Calculated properties

| formula | symmetry | system | method | remark | result | experimental value |
|---|---|---|---|---|---|---|
| ilmenite NiO$_{3}$Ti | - | -2.4% uniaxial strain along [1-100] | GGA-PBE | - | net spin moment 0.40 Bohr magnetons per atom | unstrained NiO3Ti (R-3): saturation moment per atom 0.446 μB (in a saturating field, 1.5 K, pulsed-field magnetisation) |
| In$_{2}$Se$_{3}$ (indium selenide) | - | atomically thin sheet | GGA-PBE | - | VBM depth below vacuum 6.18 eV | - |
| ZrTa$_{2}$N$_{3}$ (zirconium tantalum nitride) | C2/m | -0.75% uniaxial strain along [001] | GGA-PBE | - | longest Ta–neighbour distance in the first coordination sphere 2.257 Å; mean transverse normal strain 0.237 % | - |
| SnSi4C5 | P3m1 | +2.25% shear strain between [1-100] and [11-20] | HSE06@PBE | - | computed minimum direct band gap 3.309 eV | - |
| LiNa$_{2}$CuSe$_{2}$ (lithium sodium copper selenide) | P-6m2 | -1% biaxial strain in the (0001) plane | rVV10 | - | computed band gap 0.27 eV | - |
| CsCl-type AlRu | - | - | GGA-PBE | - | cell volume per atom 13.6 Å3/atom | volume 13.39 Å³/atom (diffraction) |
| La2FeScO6 | P4/mmm | on the lattice of La2FeAlO6 | LDA | - | electronic density of states near the Fermi level (within about 0.2 eV) 0.304 states/eV per atom; spin polarisation near the Fermi level -72.47 %; maximum site-projected spin moment 1.430 Bohr magnetons | - |
| rhombohedral KNbO$_{3}$ | R3m | - | GW (G0W0@PBE) | - | computed band gap 3.77 eV | - |
| GeBiSbTe4 | R3m, rhombohedral | - | LDA | - | computed band gap 0.21 eV | GeBiSbTe4 (trigonal, R-3m): band gap 0.2 eV |
| ordered V$_{5}$Sn$_{1.5}$Si$_{1.5}$ | P-62m | -3.6% biaxial strain in the (10-10) plane | GGA-PBE | - | electronic density of states near the Fermi level (within about 0.4 eV) 0.788 states/eV per atom | - |
| YScV2Si4S4 | I4mm | - | r²SCAN | - | cell volume per atom 16.1 Å3/atom | - |
| YScO$_{3}$ (yttrium scandium oxide) | P2/m | - | SevenNet-0 (machine-learned potential) | - | formation energy per atom -3.48 eV per atom | - |
| CdFMgN | P3m1 | - | GGA-PBE | - | bulk modulus 68 GPa | - |
| ordered GaTe$_{0.5}$Se$_{0.5}$ | - | atomically thin sheet | GGA-PBE | doubtful | VBM depth below vacuum 5.22 eV | - |
| ordered Mg$_{0.25}$Hg$_{0.375}$Zn$_{0.375}$S | P3m1 | -2% biaxial strain in the (0001) plane | MACE-MPA-0 (machine-learned potential) | - | cell volume per atom 22.8 Å3/atom | - |
| WMo$_{2}$N$_{3}$ (tungsten molybdenum nitride) | C2/m | +2.4% uniaxial strain along [001] | r²SCAN | - | computed band gap 0.00 eV | - |
| ordered Cd$_{0.5}$Zn$_{0.5}$O | P3m1 | - | GGA-PBE | - | relative energy E$_{rel}$ (reference: R3m structure) -6.19 meV atom⁻¹; Hill shear modulus 15.79 GPa; VRH Young's modulus 45.24 GPa; Poisson's ratio (Voigt–Reuss–Hill average) 0.432; v$_{L}$ (polycrystal) 4.664 km/s; aggregate shear-wave velocity V$_{S}$ 1.613 km/s | - |
| orthorhombic Se$_{2}$Si | - | +3% biaxial strain in the (100) plane | r2SCAN+D3(BJ) | - | cell volume per atom 29.1 Å3/atom | unstrained Se2Si (Ibam): volume 28.25 Å³/atom (diffraction) |
| ordered W$_{0.5}$Mo$_{0.5}$S$_{1.75}$Se$_{0.25}$ | Pm | - | rev-vdW-DF2 | - | cell volume per atom 18.5 Å3/atom | - |
| C$_{3}$GeSn$_{4}$ | Amm2 | - | MACE-MPA-0 (machine-learned potential) | without LO-TO splitting | highest optical phonon frequency at Γ 502 1/cm | - |
| PdIn$_{3}$ intermetallic | Pm-3m | on the lattice of PdCd3 | GGA-PBEsol | doubtful | electronic density of states near the Fermi level (within about 0.2 eV) 0.306 states/eV per atom | - |
| Ce$_{3}$HfO$_{8}$ (cerium hafnium oxide) | C2/m | - | r²SCAN | doubtful | directional harmonic mean hole mass ⟨1/m$_{h}$*⟩⁻¹ 1.922 m₀ | - |
| rutile-type O$_{2}$Ru | - | -2.4% biaxial strain in the (001) plane | GFN1-xTB (tight binding) | - | cell volume per atom 10.2 Å3/atom | unstrained O2Ru (P42/mnm): volume 10.46 Å³/atom (diffraction) |
| Ag$_{2}$Fe$_{2}$O$_{7}$Si$_{2}$ | Ama2 | - | PBE+U | - | net spin moment 0.00 Bohr magnetons per atom | - |